DFT results

[r2SCAN] Ga2BP3 (space group #156), +2.4% [0001] uniaxial strain, lateral dimensions fixed: calculated smallest direct gap = 1.208 eV
[HSE06+D3(BJ)] Ga4TeS3 (space group P3m1), -0.75% biaxial strain in the (0001) plane: calculated smallest direct gap = 1.009 eV, mean in-plane stress, positive in tension = -1.827 GPa, energy relative to the unstrained cell = 1.087 meV/atom
[PBEsol] Mg4SeTe3 (space group #121), under biaxial strain of -0.8% in the (001) plane: calculated smallest direct gap = 2.189 eV
[PBEsol] Bi2Se3 (space group #11), -4.5% biaxial strain parallel to (100), zero out-of-plane strain: calculated smallest direct gap = 0.665 eV; vs experiment: unstrained Bi2Se3 (tetradymite, R-3m): band gap 0.27 eV (298 K)
[HSE06] ZnTe (space group #186), under 1 GPa: calculated smallest direct gap = 2.276 eV; vs experiment: ZnTe (cubic, F-43m) at ambient pressure: band gap 2.26 eV (300 K)
[CAM-B3LYP] Rb2AuBr (space group #63), cell parameters taken from Rb2AuCl: calculated smallest direct gap = 3.491 eV
[r2SCAN] wurtzite ZnS: calculated smallest direct gap = 2.790 eV; vs experiment: band gap 3.91 eV (2H, 2 K, gap at Gamma)
[HSE06] Zn8S6SeTe (space group R3m): calculated smallest direct gap = 1.112 eV
[HSE06] GaPO4 (space group #82), under uniaxial strain of +1% in the [110] direction: calculated smallest direct gap = 7.019 eV, energy relative to the unstrained cell = 0.012 meV/atom, uniaxial stress, positive in tension = 0.351 GPa; vs experiment: unstrained GaPO4 (P3121): band gap 7.1 eV
[HISS] Nb2O5 (space group C2/m): calculated smallest direct gap = 4.907 eV; vs experiment: Nb2O5 (orthorhombic, Pbam): band gap 3.5 eV
[HSE06] Ga2PAs (space group P21/m): calculated smallest direct gap = 1.129 eV; vs experiment: GaP0.5As0.5 (alloy, F-43m): smallest direct gap 2.04 eV (polycrystal, 1e+17 carriers per cm³, 300 K, electroreflectance)
[RS-DDH] AlBAs2 (space group #115): calculated smallest direct gap = 1.269 eV
[DSH] β-GaSe (space group P63/mmc), at 1 GPa: calculated smallest direct gap = 2.255 eV; vs experiment: GaSe (P63/mmc) at ambient pressure: smallest direct gap 1.97 eV (powder, diffuse reflectance)
[vdW-DF3-opt1] HgMoO4 (space group #15), +2.4% biaxial strain parallel to (100), zero out-of-plane strain: calculated smallest direct gap = 2.333 eV
[HSE06] GaAl4As3Bi2 (space group #160), cell parameters taken from GaAl4As3Sb2: calculated smallest direct gap = 0.439 eV
[HSEsol] Rb2Te5 (space group #12): calculated smallest direct gap = 1.161 eV